Computed values

r2SCAN meta-GGA gives Ta3Ir13P2 (P4/mmm) a bulk modulus K of 326 GPa. HSE06 hybrid DFT predicts that LuCu3S3 (R-3) has a mean atomic volume of 17.4 Å³ per atom. r2SCAN meta-GGA gives Li2Pt (Fm-3m) a crystal density of 6.79 g/cm3, a formation energy with respect to competing phases of 328 meV per atom and a cohesive energy of 3.17 eV per atom. r²SCAN+rVV10 predicts that orthorhombic CrCsF<sub>2</sub>O (Cmcm) has a crystal density of 4.61 g/cm3, a formation energy with respect to competing phases of 241 meV per atom and a cohesive energy of 4.53 eV per atom. r2SCAN meta-GGA predicts that triclinic Li<sub>4</sub>O<sub>7</sub>OsTa (P1) has an E<sub>form</sub> of -2.20 eV per atom. vdW-DF3-opt2 predicts that tetragonal bismuth selenoiodide (BiSeI) (P4/nmm) has a mean atomic volume of 31.6 Å³ per atom. When BiSeI (Pnma) is measured, the volume is 32.34 Å³/atom (293 K, diffraction). r2SCAN meta-GGA gives W2OsB2 (Pnnm) a crystal density of 17.25 g/cm3, a formation energy with respect to competing phases of 33 meV per atom, a cohesive energy of 7.56 eV per atom and a density of states at the Fermi energy of 0.48 per eV per atom. r2SCAN meta-GGA gives K2Cu2TiSe4 (P222) an E<sub>form</sub> of -1.09 eV per atom. r2SCAN meta-GGA gives rhombohedral Ga<sub>2</sub>Ge<sub>2</sub>Y (R-3m) a mean atomic volume of 21.5 Å³ per atom. r2SCAN meta-GGA gives monoclinic BCs<sub>4</sub>I<sub>3</sub>Se<sub>2</sub> (C2/m) a magnetic moment of 0.00 μB per atom. r²SCAN+rVV10 gives rhombohedral Ca<sub>2</sub>Li<sub>3</sub>Mg (R-3m) an E<sub>form</sub> of -0.05 eV per atom. r2SCAN meta-GGA predicts that monoclinic KO<sub>12</sub>Sb<sub>5</sub> (Cm) has a crystal density of 5.10 g/cm3, a formation energy with respect to competing phases of 113 meV per atom and a cohesive energy of 4.11 eV per atom. r²SCAN+rVV10 predicts that cubic sodium tetrathiotantalate (Na<sub>3</sub>TaS<sub>4</sub>) (P-43m) has an E<sub>form</sub> of -1.23 eV per atom. r2SCAN meta-GGA predicts that orthorhombic O<sub>3</sub>PdSr (Pnma) has a crystal density of 6.50 g/cm3 and a cohesive energy of 4.47 eV per atom. r2SCAN meta-GGA predicts that norsethite barium magnesium carbonate (R-3c) has a crystal density of 3.83 g/cm3, a formation energy with respect to competing phases of 1 meV per atom and a cohesive energy of 5.93 eV per atom. In the lab, BaMg(CO3)2 (norsethite) shows a density of 3.838 g/cm³ (298 K, X-ray cell volume). r2SCAN meta-GGA predicts that RaAs2O6 (Fd-3m) has a theoretical minimum direct energy gap of 2.28 eV.